DFT results

hexagonal niobium molybdenum boride (NbMoB4) (space group P6/mmm) by r²SCAN -> theoretical energy gap 0.00 eV
orthorhombic tungsten oxide (WO3) (space group P2_12_12_1) by r²SCAN -> volume 16.9 Å3/atom; vs experiment: WO3 (P21/c): volume 13.22 Å³/atom (diffraction)
orthorhombic lanthanum tin antimonide (La3SnSb) (space group Cmmm) by r2SCAN+rVV10 -> electric field gradient Vzz at the La site 14.60 10²¹ V/m², EFG asymmetry parameter η at La 0.26, highest zero-field ¹³⁹La quadrupole resonance frequency 15.48 MHz
orthorhombic Mo3Se2S4 (space group Amm2), gap: HSE06, wavelength: 589, thickness: 500 by an independent-particle absorption spectrum (r2SCAN, shifted to HSE06's gap) -> theoretical optical absorption edge minus bandgap 0.16 eV, RI at 589 nm 3.94, birefringence value (Δn) at λ = 589 nm 1.682
monoclinic Cs4Br3Cl9 (space group Pm) by r2SCAN+rVV10 -> orientation-averaged dn/dp 54.64 10⁻³ per GPa, maximum stress-optic constant C 157.5 per TPa, largest longitudinal-mode acousto-optic figure of merit 141.03 10⁻¹⁵ s³/kg, highest value of the Brillouin figure n⁷p²/(ρv) 1633.4 10⁻⁹ m² s/kg
CsCl-type YZn by r2SCAN, from the optical spectrum -> Drude plasma frequency 4.45 eV
tetragonal intermetallic Zr2NbIn (space group P4/mmm) by r²SCAN -> enthalpy of formation -0.22 eV/atom
cubic intermetallic Sr3CaTl12 (space group Im-3m) by r²SCAN -> total magnetic moment per atom 0.00 μB per atom
rhombohedral sodium bismuth selenide (NaBiSe2) (space group R-3m) by r2SCAN+rVV10 -> density ρ 6.14 g cm⁻³, energy relative to competing phases -77 meV atom⁻¹, energy of cohesion 3.13 eV/atom; vs experiment: NaBiSe2 (NaCl type, disordered cations, Fm-3m): density 6.4 g/cm³ (powder, pycnometer)
TiIr3B (space group Pm-3m) by r²SCAN -> solar absorptance of a flat surface 46 %, Q_LSP (−ε′/ε″) at 633 nm 0.00, R at 633 nm 52 %, luminous transmittance in daylight (10 nm film) 14 %, reflectivity difference ΔR between polarisations at λ = 633 nm 0 points, imaginary part of the interband dielectric function averaged over 800–2500 nm 28.8
orthorhombic strontium phosphide (Sr3P4) (space group Fdd2) by r2SCAN+rVV10 -> density ρ 3.56 g cm⁻³, energy relative to competing phases -21 meV atom⁻¹, energy of cohesion 4.02 eV/atom
BeGeN2 (space group P-4m2) by r²SCAN -> total magnetic moment per atom 0.00 μB per atom
orthorhombic palladium bismuth arsenide (Pd4BiAs3) (space group Imm2) by r²SCAN -> total magnetic moment per atom 0.00 μB per atom
monoclinic LaTaON2 (space group C2) by r²SCAN (remark: without LO-TO splitting) -> highest phonon wavenumber at q = 0 (without LO–TO splitting) 959 cm^-1
half-Heusler ScPtBi by r2SCAN+rVV10 -> enthalpy of formation -1.05 eV/atom
kotulskite (PdTe) (space group P6_3/mmc), compare: mixture by GGA-PBE -> V_atom (PBE) 22.07 Å3/atom, formation energy ΔEf at the Perdew–Burke–Ernzerhof level -0.351 eV/atom; vs experiment: volume 21.17 Å³/atom (diffraction), formation enthalpy -39 kJ/mol (298 K)